GGA-PBE gives Li4TeO5 in No. 2 a net magnetic moment μ of 0.00 μB/atom.
GGA-PBE gives Cs2HfO3 in Cmcm a formation energy of -2.45 eV atom⁻¹.
r²SCAN+rVV10 predicts that IrAgRb2Br6 in No. 225 has a net magnetic moment μ of 0.00 μB/atom.
vdW-DF3-opt2 gives CuSeS in P213 a ρ_calc of 5.50 g cm⁻³, a formation energy ΔEcp relative to the most competing phases of 28 meV/atom and a N(EF) of 0.56 per eV per atom.
r²SCAN gives IrKF7 in No. 146 a net magnetic moment μ of 0.33 μB/atom.
G0W0 from r²SCAN (with r²SCAN's spin-orbit coupling added) predicts that Rb2I3Br3 in P21/m has a calculated minimum direct band gap (G0W0+SOC) of 3.56 eV and a calculated Eg,dir − Eg (G0W0+SOC) of 0.00 eV.
DD-r²SCANH gives Na2MgC4 in P-4m2 an Eg^dir − Eg (DD-r2SCANH) of 0.07 eV.
r²SCAN predicts that Al4EuBaO8 in No. 162 has a calculated bandgap energy of 0.15 eV.
r²SCAN+U gives Mo2LiO4 in No. 10 a ρ_calc of 5.20 g cm⁻³ and a formation energy ΔEcp relative to the most competing phases of 120 meV/atom.
r²SCAN+U predicts that VMgCl4 in No. 10 has a maximum magnetic moment on an individual atom of 2.41 μB, a magnetization of 0.00 T and an energy by which FM order is favored over the best competing order of -114 meV per magnetic atom.
r²SCAN gives TiRh2Pd2 in Cmmm a bulk elastic modulus of 219 GPa.
r²SCAN predicts that Os4ThCaP4 in No. 123 has a net magnetic moment μ of 0.00 μB/atom.
r²SCAN predicts that InCo2Zr2 in No. 127 (no spin) has a calculated bandgap energy of 0.00 eV.
GGA-PBE gives zinc-blende MnS an elastic shear modulus of 17 GPa and an elastic modulus of 45 GPa.
PBE force theorem gives FeMn4H in No. 87 (transition: Néel) a θCW (magnetic force theorem) of -912 K.
G0W0 from r²SCAN predicts that ilmenite-type NbNaO3 has a lowest direct Eg^QP (G0W0 from r2SCAN) of 6.31 eV and an Eg,dir − Eg (G0W0 on r2SCAN) of 0.00 eV. In the lab, NbNaO3 (Pbcm) shows a smallest direct gap of 4.45 eV (295 K, spectroscopic ellipsometry).
r²SCAN+U predicts that ZrNiF6 in No. 225 has an elastic shear modulus of 39 GPa and an elastic modulus of 103 GPa.
r²SCAN+rVV10 gives SnNbCo2 in No. 225 a formation energy of -0.16 eV atom⁻¹.
a learned potential, on a structure that the potential relaxed and DFT didn't gives Y2Mn6O9 in C2/m a volume after relaxation with a machine-learning interatomic potential instead of DFT of 11.65 Å3/atom, a formation energy from a machine-learning potential on its own relaxed structure without DFT relaxation of -2.538 eV atom⁻¹ and a ML-potential decomposition energy (negative if stable, structure relaxed by the potential and not by DFT) of 74 meV/atom.
r²SCAN predicts that NbNBr in R-3m has a formation energy of -1.14 eV atom⁻¹.
r²SCAN predicts that CsIF in No. 139 has a ρ_calc of 4.48 g cm⁻³, a formation energy ΔEcp relative to the most competing phases of 1 meV/atom and a crystal binding energy relative to isolated atoms of 2.87 eV atom⁻¹.
r²SCAN+rVV10 predicts that HfTl2Br6 in No. 128 has a formation energy of -1.36 eV atom⁻¹.
r²SCAN gives Ni3SrO6 in No. 12 an atomic volume of 12.0 Å3/atom.
HSE gives BiCdO2Cl in I4mm a calculated bandgap energy of 2.48 eV.
r²SCAN+rVV10 predicts that PtMn3N in No. 129 has a maximum magnetic moment on an individual atom of 3.94 μB, a magnetization of 0.00 T, an unsigned degree of spin polarisation at EF of 0.0 % and an energy by which FM order is favored over the best competing order of -247 meV per magnetic atom.
r²SCAN+U gives ScFeLa2O6 in No. 148 an atomic volume of 12.8 Å3/atom.
r²SCAN predicts that ReBa3O2N3 in No. 12 has an O-p weight at the VB edge of 68 %.
r²SCAN gives Sn7Cu2Ca6 in No. 12 a net magnetic moment μ of 0.00 μB/atom.
DD-r²SCANH with spin-orbit coupling predicts that Ca2Cs3Cl7 in No. 139 has an Eg^dir − Eg (DD-r2SCANH) of 0.11 eV.
r²SCAN gives NaBe2(BO3)F2 in R32 a ρ_calc of 2.52 g cm⁻³, a formation energy ΔEcp relative to the most competing phases of 24 meV/atom and a crystal binding energy relative to isolated atoms of 5.77 eV atom⁻¹.
G0W0 from r²SCAN gives ScAgSe2 in No. 19 (start: r²SCAN) a lowest direct Eg^QP (G0W0 from r2SCAN) of 1.85 eV and an Eg,dir − Eg (G0W0 on r2SCAN) of 0.00 eV.
r²SCAN+U+rVV10 gives TiOI in No. 59 (gap: HSE06, wavelength: 589, thickness: 500) a calculated Kane parameter Ep for the transition across the lowest direct bandgap of 0.00 eV.